Q: What does r2SCAN+D3(BJ)-ATM give for CsIrTe₂ (P-3m1, No. 164)?
A: The calculated bandgap is 1.2 eV.

Q: What does WC give for GaAlN₂ (R3m, No. 160)?
A: The calculated bandgap is 2.6 eV.

Task: estimate the HSE06 result for Rb₂ZrBr₆ (Fm-3m, No. 225) (on the lattice of Rb2ZrCl6).
Answer: calculated bandgap 3.7 eV

Task: estimate the HSE06 result for MgY₂SnO₆ (R-3, No. 148).
Answer: calculated bandgap 5.8 eV

Task: estimate the r2SCAN+D4 result for Ga₃Al₂Bi₄Sb (P1, No. 1).
Answer: calculated bandgap 0.0 eV

Task: estimate the HSE06 result for FeC4O4 (Ibam).
Answer: calculated bandgap 3.2 eV

Q: What does HSE06 give for orthorhombic caesium lead bromide?
A: The calculated bandgap is 3.7 eV.

Q: What does B3LYP give for CsLiH₂ (R3m, No. 160)?
A: The calculated bandgap is 3.9 eV.

Q: What does r2SCAN+SOC give for PtAl7 (Fm-3m)?
A: The calculated bandgap is 0.0 eV.

Task: estimate the LDA result for Mg₂Zn₃S₄Te (R3m, No. 160) (+1.5% biaxial strain in the (0001) plane, other dimensions held).
Answer: calculated bandgap 0.2 eV

Task: estimate the PBEsol result for AgInCl₄ (I-4, No. 82) (at 3 GPa).
Answer: calculated bandgap 2.1 eV

Q: What does HSE06 give for rock-salt CaSe (Fm-3m) (+1.5% uniaxial strain along [111])?
A: The calculated bandgap is 3.0 eV.
In experiments on unstrained CaSe (Fm-3m), the band gap is 3.85 eV.

Q: What does HSE06 give for Pb₄GeSe₂Te₃ (R3m, No. 160)?
A: The calculated bandgap is 0.8 eV.

Q: What does HSE06 give for MgCdSSe (P3m1, No. 156) (+3% biaxial strain in the (0001) plane)?
A: The calculated bandgap is 2.3 eV.

Task: estimate the HSE06 result for Mg₂HfZr₃In₆ (I4mm, No. 107) (at 4.5 GPa).
Answer: calculated bandgap 0.0 eV

Q: What does BEEF-vdW give for MgAu₂Sn (P4/mmm, No. 123)?
A: The calculated bandgap is 0.0 eV.

Task: estimate the r2SCAN+D3(BJ) result for CaScZn4 (Pmmm) (+2% biaxial strain in the (001) plane).
Answer: calculated bandgap 0.0 eV

Q: What does HSE06 give for wurtz-kesterite Ag₂ZnSiS₄?
A: The calculated bandgap is 2.9 eV.
When it is measured, the band gap is 3.28 eV (monoclinic, direct).

Q: What does HSE06 give for BaMn₂Sb₂ (I4/mmm, No. 139) (+1% uniaxial strain along [100]) (remark: not the ground state)?
A: The calculated bandgap is 0.0 eV.
As measured, unstrained BaMn2Sb2 (tetragonal ThCr2Si2-type, I4/mmm) has a band gap of 0.41 eV (four-probe electrical resistivity).

Q: What does HSE06 give for Sc3AlN4 (Pm-3m) (at 2 GPa)?
A: The calculated bandgap is 1.4 eV.

Task: estimate the r2SCAN+D3(BJ) result for gallium monoarsenide (+2.25% shear strain between [110] and [001]).
Answer: calculated bandgap 1.0 eV
Measurements on unstrained GaAs (cubic, F-43m) find a band gap of 1.4 eV (298 K).

Task: estimate the SCAN result for Rb2VMnF6 (Fm-3m).
Answer: calculated bandgap 2.2 eV

Task: estimate the DD-RSH-CAM result for AlB3N4 (P-4m2).
Answer: calculated bandgap 5.6 eV

Q: What does PBEsol give for InAlZn₂ (P4/mmm, No. 123) (on the lattice of InAlSn2)?
A: The calculated bandgap is 0.0 eV.